MACE-MPA-0 (machine-learned potential) predicts that MgMn4S3Se2 [R3m] (remark: not the ground state) has a volume of 24 Å³ per atom.
PBEsol predicts that Zr3GaN [Cmcm] has a volume of 17 Å³ per atom.
PBEsol gives L10 PtMn (remark: doubtful: the run may have ended in a false, metastable or unconverged electronic or spin state) a volume of 14 Å³ per atom. In experiments on PtMn (P4/mmm), the volume is 14.66 Å³/atom (diffraction).
PBEsol predicts that rhombohedral In3GaAl3N7 [R3m] has a volume of 13 Å³ per atom.
LDA+U gives tetragonal lutetium oxide iodide (LuOI) [P4/nmm] a volume of 21 Å³ per atom. Experiment gives it a volume of 22.80 Å³/atom (293 K, diffraction).
PBEsol predicts that tetragonal indium monobismuthide (InBi) [P42/mnm] has a volume of 40 Å³ per atom. Experiment gives InBi (P4/nmm) a volume of 29.88 Å³/atom (diffraction).
r2SCAN predicts that Fe2TeSeS2 [Pm] (at 12 GPa) has a volume of 15 Å³ per atom.
HSE06 predicts that rhombohedral KYS2 [R-3m] has a volume of 26 Å³ per atom. When it is measured, the volume is 25.54 Å³/atom (293 K, diffraction).
PBEsol gives cubic TiCoPtAl [F-43m] (under uniaxial strain of +1.2% in the [001] direction) a volume of 14 Å³ per atom.
r2SCAN gives orthorhombic Ni8Zn5HgGe2 [Cmmm] (under biaxial strain of +1.6% in the (001) plane) a volume of 12 Å³ per atom.
PET-OMAD-S (machine-learned potential) gives tetragonal HfNi2Si2 [I4/mmm] (under uniaxial strain of -1% in the [110] direction) a volume of 13 Å³ per atom.
rev-vdW-DF2 predicts that orthorhombic C2Cl4N3P [Cmcm] (under biaxial strain of +1% in the (001) plane) has a volume of 20 Å³ per atom.